When the nickel indium antimonide Ni2InSb (Pmn21) is calculated with SevenNet-0 (machine-learned potential), the shear modulus (VRH average) is 17.46 GPa and the E_Hill is 49.68 GPa. We ran r²SCAN on Si7Ge (P-43m) and found that its shear modulus (VRH average) is 67.33 GPa, its E_Hill is 163.0 GPa, its mixing energy relative to Ge and Si in the Fd-3m structure is 4.105 meV per atom, its isotropic Poisson ratio (VRH) is 0.211, its theoretical Vickers hardness (Hv, empirical model) is 10.17 GPa and its longitudinal sound speed in the polycrystalline material is 8.197 km s⁻¹. We ran PET-MAD-S 1.6 (machine-learned potential) on HfZr2CN2 (Cmcm) and found that its shear modulus (VRH average) is 150.4 GPa, its E_Hill is 362.7 GPa, its maximum zone-centre phonon frequency ω_max of the modelled cell is 554.0 cm^-1 and its mixing energy relative to Zr3CN2 and Hf3CN2 in the I4/mmm structure is 1.847 meV per atom. We ran PBEsol on BaZnOS (Cmcm) and found that its shear modulus (VRH average) is 38.89 GPa and its E_Hill is 98.03 GPa. We ran PET-MAD-S 1.6 (machine-learned potential) on zinc-blende GaAs and found that its shear modulus (VRH average) is 40.69 GPa, its E_Hill is 100.3 GPa, its second-order elastic constant C11 is 99.96 GPa, its second-order elastic constant C12 is 43.82 GPa, its second-order elastic constant C44 is 52.19 GPa and its isotropic Poisson ratio (VRH) is 0.233. In the lab, it shows a shear modulus of 46.6 GPa, a Young's modulus of 120 GPa (zincblende), a C11 of 118.8 GPa (single crystal, 300 K), a C12 of 53.8 GPa (zinc blende, 300 K), a C44 of 59.5 GPa (cubic) and a Poisson's ratio of 0.29 (sphalerite). When Al (Fm-3m) is calculated with PBE, the shear modulus (VRH average) is 27.61 GPa, the E_Hill is 74.01 GPa, the second-order elastic constant C11 is 100.7 GPa, the second-order elastic constant C12 is 65.40 GPa, the second-order elastic constant C44 is 37.27 GPa and the isotropic Poisson ratio (VRH) is 0.340. Measurements on Al (Fm-3m) find a shear modulus of 25 GPa (approximate), a Young's modulus of 70 GPa (fcc), a C11 of 106.8 GPa (single crystal, 298 K, adiabatic), a C12 of 61.3 GPa (cubic, single crystal, 298 K), a C44 of 28.34 GPa (single crystal, 300 K) and a Poisson's ratio of 0.34. We ran PET-OMat-S (machine-learned potential) on SnSi6C7 (R3m) and found that its shear modulus (VRH average) is 149.7 GPa, its E_Hill is 354.2 GPa, its second-order elastic constant C11 is 401.9 GPa, its second-order elastic constant C12 is 85.87 GPa, its second-order elastic constant C13 is 57.66 GPa and its second-order elastic constant C33 is 470.6 GPa. When Si4SnGe3 (P-43m) is calculated with PBE, the shear modulus (VRH average) is 49.37 GPa, the E_Hill is 119.2 GPa, the mixing energy relative to SiSn and SiGe in the F-43m structure is 29.21 meV per atom, the isotropic Poisson ratio (VRH) is 0.207, the theoretical Vickers hardness (Hv, empirical model) is 7.454 GPa and the longitudinal sound speed in the polycrystalline material is 5.788 km s⁻¹.